Computed values

Compound & Space group & System & lab value & Theory & Remark & Result \\
\hline
Fr2PdH6 & Fm-3m & at 1 GPa & - & DFT-r2SCAN & - & cell parameter a 8.973 Å; theoretical density 5.135 g cm⁻³; nearest-neighbor distance averaged over all atoms 1.984 Å; smallest first-neighbour distance of hydrogen 1.628 Å; longest center-to-vertex distance in the H coordination polyhedron 1.628 Å; relative volume change -6.440 % \\
Cu$_{2}$SiS$_{3}$ & #44 & -1.5% biaxial strain in the (010) plane & - & MS0 & - & strain energy E$_{s}$ 4.985 meV atom⁻¹; half-trace of the in-plane stress tensor (compression negative) -2.514 GPa \\
ThCr2Si2-type SrCo$_{2}$Si$_{2}$ & - & - & - & SevenNet-0 (machine-learned potential) & without LO-TO splitting & highest phonon wavenumber at q = 0 (without LO–TO splitting) 365 1/cm \\
Ba$_{3}$SrCd$_{2}$Sb$_{4}$ & #8 & - & - & DFT-HSE06 & - & theoretical density 5.417 g cm⁻³; nearest-neighbor distance averaged over all atoms 3.123 Å; cell parameter a 18.50 Å; unit-cell edge length b 4.878 Å; length of lattice vector c 8.231 Å; lattice parameter β (conventional cell) 90.31 degrees \\
ordered InSe$_{0.75}$S$_{0.25}$ & #160 & at 2 GPa & - & PET-MAD-S 1.6+D3(BJ) (machine-learned potential) & - & volume per atom 26.9 Å³ per atom \\
MgCd$_{2}$ZnSe$_{4}$ & #38 & - & - & r2SCAN+D4 & doubtful: it includes the strain energy of another functional's geometry & formation energy from the elements -0.93 eV/atom \\
InAl$_{4}$As$_{3}$Sb$_{2}$ & #44 & - & - & PET-OMAD-S (machine-learned potential) & without LO-TO splitting & highest phonon wavenumber at q = 0 (without LO–TO splitting) 350 1/cm \\
MgCdSTe & #160 & -1% biaxial strain in the (0001) plane & - & DFT-r2SCAN & - & volume per atom 28.4 Å³ per atom \\
Rb2SF4Br2 & I4/mmm & - & - & DFT-PBEsol & without LO-TO splitting & highest phonon wavenumber at q = 0 (without LO–TO splitting) 482 1/cm \\
MoN & P63/mmc & at 6 GPa & MoN (P63mc) at ambient pressure: volume = 10.01 Å³/atom (diffraction) & DFT-PBEsol & - & volume per atom 9.7 Å³ per atom \\
Ag2HgGeSe3Te & Cm & at 1 GPa & - & DFT-HSE06 & - & computed minimum vertical band gap 0.482 eV \\
Ti3InN & Pmmm & - & - & DFT-r2SCAN & - & density of states within about 0.2 eV of the Fermi energy 0.650 states/eV per atom; ħω_p (directional average) 2.986 eV; ρ$_{0λ}$ averaged over transport directions 16.32 10⁻¹⁶ Ω m² \\